Simulation summary

In the lab, CaFe2O4 (Pnma) shows an ordered moment of 4 μB (for Fe, 4.2 K).
Q: What does PBE give for calcium ferrite (CaFe2O4) in Cc, #9?
A: The largest atomic moment is 3.23 μB, the magnetisation is 0.00 T and the lead of parallel spins over the best other order is -601 meV per magnetic atom.

Task: estimate the PBEsol, harmonic result for RaTiS3 in Cmc21, #36.
Answer: lowest optical phonon at Γ (negative if imaginary) by PBEsol 2 cm⁻¹, highest phonon at Γ without the LO shift by PBEsol 437 cm⁻¹, lowest phonon among the waves that double the cell (negative if imaginary) by PBEsol 24 cm⁻¹, most imaginary phonon (negative, or 0 if there is none) by PBEsol 0 cm⁻¹, top of the phonon spectrum by PBEsol 437 cm⁻¹ and mean phonon frequency by PBEsol 185 cm⁻¹

Q: What does r2SCAN give for ScMn8Ge4 in P6/mmm?
A: The largest atomic moment is 3.73 μB, the magnetisation is 0.00 T, the size of the spin polarisation at Fermi level is 0.0 % and the lead of parallel spins over the best other order is -105 meV per magnetic atom.

Task: estimate the r2SCAN result for Li3MnAgAs2 in I212121, #24.
Answer: density 4.78 g/cm³, energy above competing phases 67 meV/atom and cohesive energy 2.92 eV/atom

Task: estimate the PBE result for TiV5B2 in Pmmn, #59.
Answer: net magnetic moment 0.00 μB per atom

Q: What does r2SCAN give for Cs2H17 in Pmm2, #25?
A: The density is 1.10 g/cm³, the energy above competing phases is 6 meV/atom and the cohesive energy is 2.21 eV/atom.

Q: What does r2SCAN give for Cs2Pb2S3 in R32, #155?
A: The net magnetic moment is 0.00 μB per atom.

Q: What does r2SCAN give for GdNiSb in F-43m, #216?
A: The shear modulus is 57 GPa and the Young's modulus is 142 GPa.

Q: What does r2SCAN+rVV10 give for Ti3O4F4 in C2, #5?
A: The volume is 11.3 Å³ per atom.

Measurements on Na4FeO3 (Cc) find a volume of 14.99 Å³/atom (diffraction).
Task: estimate the r2SCAN result for Na4FeO3 in Cc, #9.
Answer: volume 14.7 Å³ per atom

Task: estimate the r2SCAN result for Sc2Fe2SiP in Pmc21.
Answer: largest atomic moment 2.59 μB, magnetisation 0.57 T, size of the spin polarisation at Fermi level 35 % and lead of parallel spins over the best other order 6 meV per magnetic atom

Task: estimate the r2SCAN result for K7Gd4Cu4Mo8O40 in P1, #1 (remark: the magnetic order is undecided).
Answer: net magnetic moment 0.45 μB per atom

Task: estimate the r2SCAN result for LiFeS2 in Cm.
Answer: formation energy -0.91 eV per atom

Q: What does LDA give for ThRu2 in Fd-3m, #227?
A: The density is 13.56 g/cm³ and the states at Fermi level is 1.33 per eV per atom.

Q: What does r2SCAN+rVV10 give for Mg2P2Se6 in R-3 (no spin)?
A: The formation energy is -0.73 eV per atom.

Task: estimate the r2SCAN result for ScMg2Al in Fm-3m, #225.
Answer: net magnetic moment 0.00 μB per atom

Task: estimate the r2SCAN result for Ag3F8 in P-1, #2.
Answer: largest atomic moment 0.53 μB, magnetisation 0.07 T and lead of parallel spins over the best other order 2.1 meV per magnetic atom

Q: What does HSE06 give for NaLaTi2O6 in R32?
A: The net magnetic moment is 0.00 μB per atom.

Q: What does r2SCAN+U give for Na3NiFe5F18 in P321, #150 (remark: the magnetic order is undecided)?
A: The largest atomic moment is 4.08 μB, the magnetisation is 0.17 T and the lead of parallel spins over the best other order is -21 meV per magnetic atom.

Task: estimate the r2SCAN result for NaLaTc2O6 in R32, #155.
Answer: formation energy -2.30 eV per atom

Task: estimate the r2SCAN result for CuNiO(SO4) in C2/c, #15.
Answer: volume 10.8 Å³ per atom

Q: What does vdW-DF3-opt2 give for LuBiSe3 in Cmc21?
A: The density is 7.47 g/cm³ and the energy above competing phases is 57 meV/atom.

Task: estimate the PBE result for Mg4Ru7As6 in Im-3m.
Answer: volume 15.7 Å³ per atom

Task: estimate the r2SCAN+rVV10 result for cyanogen chloride (CNCl) in Pmmn, #59.
Answer: formation energy 0.31 eV per atom